First-principles data

Formula  Symmetry  Case  Functional  Remark  Result  observed
Si2ClF5  I4mm  -  PBEsol  -  direction-averaged hole mass m_h (harmonic mean) 3.257 mₑ  -
LiCuGa2Se2S2  C2  -  HSE06  -  calculated energy gap 2.54 eV  -
BaMgBiF  P4/nmm  ε_biax = +1% in the (001) plane  r2SCAN  -  minimum optical phonon frequency ω_min at the Γ point (imaginary modes negative) 56.15 cm⁻¹; relative permittivity ε_r (electronic contribution, averaged over directions) 7.202; direction-averaged n(0) 2.684  -
Ni2Ag3  R-3m  -  PBEsol+DMFT  -  calculated energy gap 0.00 eV  -
PtBiTe  Pmn2_1  in the unit cell of PtSbTe  MACE-MPA-0 (machine-learned potential)  -  minimum optical phonon frequency ω_min at the Γ point (imaginary modes negative) 41.28 cm⁻¹  -
ScN  P-6m2  -  r2SCAN  -  cell volume per atom 11.8 Å3/atom  ScN (Fm-3m): volume 11.46 Å³/atom (diffraction)
CsKCd2P2  C2/m  -  r2SCAN  -  cell volume per atom 30.2 Å3/atom  -
POFCl2  P21/c  at 2 GPa  HSE06+D3(BJ)  -  calculated energy gap 7.09 eV  -
wolframite-type nickel molybdate  -  -  r2SCAN+rVV10  not the ground state  calculated energy gap 1.27 eV  band gap 1.7 eV (polycrystal, 295 K, optical reflectance edge)
Sn2SeS3  R-3m  ε_biax = +1.2% in the (0001) plane  HSE06  -  calculated minimum direct energy gap 1.554 eV  -
Si4GeSn3  Cmm2  +4.5% biaxial strain in the (001) plane, other dimensions held  PBEsol  -  average DOS within approximately ±0.2 eV of the Fermi level 0.051 states/eV per atom; E_strain 42.56 meV atom⁻¹; direction-averaged in-plane stress σ_ip (positive for tension) 5.409 GPa  -
Li2ClBr  P-4m2  at 0.5 gigapascals  r2SCAN  -  cell volume per atom 22.2 Å3/atom  -
Sc2SbSe  P4/mmm  -  HSE06  -  bulk modulus B 79 GPa  -
Cs2KRbO4Cl2  Cm  -  r2SCAN  -  calculated energy gap 0.00 eV  -
BeZnSe2  P-4m2  +1% strain applied along the [001] axis  B1WC  -  calculated energy gap 3.32 eV  -
Sc2MnAuC  P4/mmm  at 6 gigapascals  r2SCAN  not the ground state  total magnetic moment per atom 0.61 μ_B/atom  -
La2Cr2O3S2  I4/mmm  -  r2SCAN+SOC  not the ground state  total magnetic moment per atom 0.89 μ_B/atom  -
CdSnZn2Te4  I-4  -0.75% strain applied along the [001] axis  vdW-DF2  -  cell volume per atom 38.2 Å3/atom  -
Ni10SnSb  C2/m  -  r2SCAN  -  E_f -0.02 eV/atom  -
ZrTa2NbB4  Pmm2  -  HISS+SOC  -  average DOS within approximately ±0.2 eV of the Fermi level 0.182 states/eV per atom  -
Sc5AlSb6  R3  -  PBEsol  -  E_f -0.55 eV/atom  -
chalcopyrite silver gallium telluride  -  -  MACE-MPA-0 (machine-learned potential)  without LO-TO splitting  highest Γ-point phonon frequency 182 cm⁻¹  -
NbGa3  I4/mmm  +1.6% uniaxial strain along [001], other dimensions held  r2SCAN  -  mean NN distance 2.681 Å; minimum distance from Ga to its nearest neighbors 2.681 Å; maximum first-shell bond length around gallium 2.915 Å  -
KNaCa2Cl2Br4  Amm2  -  r2SCAN  -  minimum optical phonon frequency ω_min at the Γ point (imaginary modes negative) 35.08 cm⁻¹; relative permittivity ε_r (electronic contribution, averaged over directions) 2.844; direction-averaged n(0) 1.686  -